DFT results

With r2SCAN, we obtain for CaY3Si8 (P-4m2) a volume of 19.7 A^3/atom.
With r2SCAN, we obtain for NaHoTiO4 (P-42_1m) a volume of 12.4 A^3/atom.
Calculations on ThNF (P4/nmm) with r2SCAN+rVV10 yield a volume of 15.9 A^3/atom.
Calculations on CsAu3 (P6/mmm) with r2SCAN yield a volume of 32.7 A^3/atom.
Calculations on RbBa3Bi4O12 (R-3c) with r2SCAN yield a volume of 16.2 A^3/atom.
With r2SCAN+D4, we obtain for α-GeSe (Pnma) a volume of 24.1 A^3/atom. As measured, it has a volume of 22.57 Å³/atom (diffraction).
Calculations on Ba2Sr2Hg (I4/mmm) with PBEsol yield a volume of 46.4 A^3/atom.
With r2SCAN, we obtain for NaBiMgO4 (Imma) a volume of 13.4 A^3/atom.
Calculations on ScNb4GaB2 (I4/mcm) with r2SCAN yield a volume of 14.7 A^3/atom.
Calculations on Ti4PbC2Bi (P-6m2) with r2SCAN yield a volume of 15.8 A^3/atom.
Calculations on La3Sb (P6_3/mmc) with r2SCAN yield a volume of 31.7 A^3/atom.
With r2SCAN, we obtain for NaAlTe2 (I4/mcm) a volume of 29.4 A^3/atom.
Calculations on LaFe2Si2 (I4/mmm) with r2SCAN yield a volume of 17.1 A^3/atom.
With r2SCAN+rVV10, we obtain for LiSbTe2 (R-3m) a volume of 28.2 A^3/atom.
Calculations on Ti3MoC4 (P4/mmm) with r2SCAN yield a volume of 10.1 A^3/atom.
With r2SCAN, we obtain for TaO(PO4) (P21) a volume of 12.8 A^3/atom. Experiment gives TaO(PO4) (P21/c) a volume of 14.08 Å³/atom (diffraction).
With r2SCAN, we obtain for palladinite (PdO) a volume of 12.5 A^3/atom. Measurements on it find a volume of 12.23 Å³/atom (diffraction).
Calculations on Sr4As2BrCl (P2/m) with r2SCAN+rVV10 yield a volume of 31.6 A^3/atom.
Calculations on CsTlBr2F2 (P4/mmm) with r2SCAN yield a volume of 29.8 A^3/atom.
With r2SCAN+rVV10, we obtain for KAlTe2 (I4/mcm) a volume of 31.7 A^3/atom.
With r2SCAN+D4, we obtain for HfAsI (P3m1) a volume of 29.2 A^3/atom.
With PBE, we obtain for Pt2NiGe (I4/mcm) a volume of 14.3 A^3/atom.
With r2SCAN, we obtain for SrAuSi3 (I4mm) a volume of 19.4 A^3/atom.
Calculations on Li4Mg2ON2 (P-3m1) with r2SCAN yield a volume of 9.8 A^3/atom.
With r2SCAN, we obtain for TiRhBe2 (Fm-3m) a volume of 11.3 A^3/atom.
With r2SCAN+rVV10, we obtain for KAg2P (P4/nmm) a volume of 25.2 A^3/atom.
Calculations on Li6Ca5In4Cl20 (P-3) with r2SCAN+rVV10 yield a volume of 25.9 A^3/atom.
With HSE06, we obtain for LiBO2 (Ima2) a volume of 7.7 A^3/atom. Experiment gives LiBO2 (P21/c) a volume of 9.26 Å³/atom (diffraction).
With r2SCAN, we obtain for Ca3GeSe2S2 (Cm) a volume of 24.7 A^3/atom.
With r2SCAN+rVV10, we obtain for LiO2 (C2/m) a volume of 10.8 A^3/atom. Experiment gives LiO2 (Fm-3m) a volume of 8.59 Å³/atom (diffraction).
Calculations on cubic RbCaF3 with r2SCAN yield a volume of 17.6 A^3/atom. As measured, it has a volume of 17.56 Å³/atom (diffraction).
With r2SCAN, we obtain for Zr2SnO6 (P312) a volume of 12.5 A^3/atom.